Task: estimate the PET-OMat-S (machine-learned potential) result for AgCu4NiSn2 in R3m.
Answer: mean atomic volume 15 Å³ per atom

Q: What does rigid-ion Morse (force field) give for K2NiF4-type strontium orthostannate in I4/mmm (+2% biaxial strain in the (001) plane)?
A: The mean atomic volume is 15 Å³ per atom.

Task: estimate the DFT-r2SCAN result for InN in Pa-3.
Answer: mean atomic volume 14 Å³ per atom
When InN (P63mc) is measured, the volume is 15.39 Å³/atom (diffraction).

Task: estimate the DFT-PBEsol result for HfVO4 in I-4m2 (started as Imm2).
Answer: mean atomic volume 12 Å³ per atom